Computed values

Q: What does r²SCAN give for CeCdCuO4 (space group I4mm) (uniaxially strained by +1.5% along [110])?
A: The density of states within about 0.2 eV of the Fermi level is 0.123 states/eV per atom, the energy relative to the unstrained cell is 2.293 meV/atom and the uniaxial stress, positive in tension is 4.151 GPa.

Task: estimate the PBEsol result for an atomically thin sheet of vanadium(III) oxychloride.
Answer: density of states within about 0.2 eV of the Fermi level 0.810 states/eV per atom, spin polarisation near the Fermi level 99.98 % and largest spin moment on one atom 1.797 μB

Q: What does PW91 give for PbSnPBi (space group R3m) (at 4 GPa)?
A: The density of states within about 0.2 eV of the Fermi level is 0.357 states/eV per atom.

Task: estimate the PBEsol result for Ta2NbWRu4 (space group P4mm) (at 8 GPa).
Answer: density of states within about 0.2 eV of the Fermi level 0.936 states/eV per atom

Q: What does PBE give for Ti4NbN5 (space group C2/m) (+2.25% (100) biaxial strain)?
A: The density of states within about 0.2 eV of the Fermi level is 0.456 states/eV per atom, the energy relative to the unstrained cell is 15.33 meV/atom and the mean in-plane stress, positive in tension is 11.43 GPa.

Task: estimate the r2SCAN+rVV10 result for WMoP2Cl2 (space group P-6m2).
Answer: density of states within about 0.2 eV of the Fermi level 0.718 states/eV per atom

Q: What does r2SCAN+rVV10 give for HfTi2S5Se (space group P3m1) (remark: doubtful)?
A: The density of states within about 0.2 eV of the Fermi level is 0.072 states/eV per atom.

Task: estimate the PBEsol result for CaAgZn (space group C2/m) (+0.75% (001) biaxial strain).
Answer: density of states within about 0.2 eV of the Fermi level 0.556 states/eV per atom, energy relative to the unstrained cell 0.443 meV/atom and mean in-plane stress, positive in tension 0.685 GPa

Q: What does PBEsol give for In3Sn2 (space group Fmmm) (+0.8% biaxial strain in the (001) plane)?
A: The density of states within about 0.2 eV of the Fermi level is 0.510 states/eV per atom and the mean in-plane stress, positive in tension is 0.296 GPa.

Task: estimate the PBEsol result for B20 AlPt (remark: doubtful).
Answer: density of states within about 0.2 eV of the Fermi level 0.167 states/eV per atom

Q: What does PBE give for TaNb2CN2 (space group Immm) (uniaxially strained by +1.5% along [010])?
A: The density of states within about 0.2 eV of the Fermi level is 0.436 states/eV per atom.

Task: estimate the LDA result for NbMoSSe3 (space group P3m1).
Answer: density of states within about 0.2 eV of the Fermi level 0.466 states/eV per atom

Q: What does PBEsol give for AgMnO2 (space group Cmcm) (+3% (001) biaxial strain, out-of-plane dimension fixed) (remark: doubtful)?
A: The density of states within about 0.2 eV of the Fermi level is 0.131 states/eV per atom and the spin polarisation near the Fermi level is 87.57 %.

Task: estimate the LDA result for B2 ZnCu.
Answer: density of states within about 0.2 eV of the Fermi level 0.253 states/eV per atom and mean Fermi velocity 12.79 10⁵ m/s

Q: What does PBEsol give for WC-type NbN (space group P-6m2)?
A: The density of states within about 0.2 eV of the Fermi level is 0.117 states/eV per atom, the Drude plasma energy (mean over directions) is 1.567 eV, the Drude plasma energy (in the basal plane) is 1.660 eV, the Drude plasma energy (along c) is 1.363 eV, the resistivity times mean free path, ρλ (mean over directions) is 61.22 10⁻¹⁶ Ω m² and the resistivity times mean free path, ρλ (in the basal plane) is 55.08 10⁻¹⁶ Ω m².
Experiment gives NbN (Fm-3m) a plasma energy of 9.15 eV (film, Drude-Lorentz fit to a published dielectric function), a plasma energy of 10.6 eV (film, ellipsometry) and a plasma energy of 7.17 eV (film, 295 K, Drude-Lorentz fit to published optical spectra).

Q: What does TPSS give for Pb5C4Ge (space group Imm2)?
A: The density of states within about 0.2 eV of the Fermi level is 0.114 states/eV per atom.